{"formula": "MnGeF6", "sg": "Fm-3m", "xc": "r2SCAN+U", "largest site-resolved magnetic moment [Bohr magnetons]": 4.28, "μ_0M_s [T]": 0.00, "energy of the lowest non-ferromagnetic order relative to the ferromagnetic state [meV per magnetic atom]": -6}
{"formula": "MnSbSe2Cl", "sg": "C2/m", "xc": "r²SCAN", "largest site-resolved magnetic moment [Bohr magnetons]": 4.43, "μ_0M_s [T]": 0.00, "energy of the lowest non-ferromagnetic order relative to the ferromagnetic state [meV per magnetic atom]": -18}
{"formula": "alpha-MnS", "sg": "Fm-3m", "xc": "r²SCAN", "largest site-resolved magnetic moment [Bohr magnetons]": 4.30, "μ_0M_s [T]": 0.00, "energy of the lowest non-ferromagnetic order relative to the ferromagnetic state [meV per magnetic atom]": -116, "lab value": "ordered moment 5 μB (α, for Mn, low temperature, neutron diffraction)"}
{"formula": "Li5Fe7O12", "sg": "C2", "xc": "r2SCAN+U", "largest site-resolved magnetic moment [Bohr magnetons]": 3.96, "μ_0M_s [T]": 0.69, "energy of the lowest non-ferromagnetic order relative to the ferromagnetic state [meV per magnetic atom]": -61}
{"formula": "CaCrTeO6", "sg": "Cc", "xc": "r2SCAN+U", "largest site-resolved magnetic moment [Bohr magnetons]": 1.68, "μ_0M_s [T]": 0.00, "energy of the lowest non-ferromagnetic order relative to the ferromagnetic state [meV per magnetic atom]": -1}
{"formula": "BaV3O8", "sg": "P2_1/m", "xc": "r2SCAN+U", "largest site-resolved magnetic moment [Bohr magnetons]": 0.68, "μ_0M_s [T]": 0.00, "energy of the lowest non-ferromagnetic order relative to the ferromagnetic state [meV per magnetic atom]": -2}
{"formula": "Ra2MnTiO5", "sg": "Ima2", "xc": "r2SCAN+U", "largest site-resolved magnetic moment [Bohr magnetons]": 3.74, "μ_0M_s [T]": 0.00, "energy of the lowest non-ferromagnetic order relative to the ferromagnetic state [meV per magnetic atom]": -96}
{"formula": "MgFe4", "sg": "I4/m", "xc": "r²SCAN", "largest site-resolved magnetic moment [Bohr magnetons]": 2.78, "μ_0M_s [T]": 1.84, "magnitude of the spin polarization at the Fermi level [%]": 56, "energy of the lowest non-ferromagnetic order relative to the ferromagnetic state [meV per magnetic atom]": 61}
{"formula": "La5Sb3", "sg": "P6_3/mcm", "xc": "r²SCAN", "remark": "the magnetic order is undecided", "largest site-resolved magnetic moment [Bohr magnetons]": 0.30, "μ_0M_s [T]": 0.08, "magnitude of the spin polarization at the Fermi level [%]": 16, "energy of the lowest non-ferromagnetic order relative to the ferromagnetic state [meV per magnetic atom]": 2}
{"formula": "Y4Co3Cu", "sg": "Pmm2", "xc": "r²SCAN", "largest site-resolved magnetic moment [Bohr magnetons]": 1.52, "μ_0M_s [T]": 0.00, "magnitude of the spin polarization at the Fermi level [%]": 0.00, "energy of the lowest non-ferromagnetic order relative to the ferromagnetic state [meV per magnetic atom]": -26}
{"formula": "Cs2(O2)Br", "sg": "C2/m", "xc": "rev-vdW-DF2", "remark": "the magnetic order is undecided", "largest site-resolved magnetic moment [Bohr magnetons]": 0.31, "μ_0M_s [T]": 0.07, "energy of the lowest non-ferromagnetic order relative to the ferromagnetic state [meV per magnetic atom]": 0.0}
{"formula": "TiCr2AlC2", "sg": "P63/mmc", "xc": "r²SCAN", "largest site-resolved magnetic moment [Bohr magnetons]": 1.56, "μ_0M_s [T]": 0.00, "magnitude of the spin polarization at the Fermi level [%]": 0.00, "energy of the lowest non-ferromagnetic order relative to the ferromagnetic state [meV per magnetic atom]": -38}
{"formula": "Sr2Fe3O3Se2", "sg": "Pbam", "xc": "r²SCAN", "largest site-resolved magnetic moment [Bohr magnetons]": 3.19, "μ_0M_s [T]": 0.00, "energy of the lowest non-ferromagnetic order relative to the ferromagnetic state [meV per magnetic atom]": -90, "lab value": "ordered moment 3.3 μB (for Fe, 2 K, neutron powder diffraction)"}
{"formula": "ScFe4Si2", "sg": "Pnnm", "xc": "r²SCAN", "largest site-resolved magnetic moment [Bohr magnetons]": 2.43, "μ_0M_s [T]": 0.00, "magnitude of the spin polarization at the Fermi level [%]": 0.00, "energy of the lowest non-ferromagnetic order relative to the ferromagnetic state [meV per magnetic atom]": -7}
{"formula": "Ca2AlO4", "sg": "I4/mmm", "xc": "r²SCAN", "largest site-resolved magnetic moment [Bohr magnetons]": 0.25, "μ_0M_s [T]": 0.15, "magnitude of the spin polarization at the Fermi level [%]": 96, "energy of the lowest non-ferromagnetic order relative to the ferromagnetic state [meV per magnetic atom]": 10}
{"formula": "Ti6Sn2O", "sg": "I4/mmm", "xc": "r²SCAN", "largest site-resolved magnetic moment [Bohr magnetons]": 0.51, "μ_0M_s [T]": 0.00, "magnitude of the spin polarization at the Fermi level [%]": 0.00, "energy of the lowest non-ferromagnetic order relative to the ferromagnetic state [meV per magnetic atom]": -81}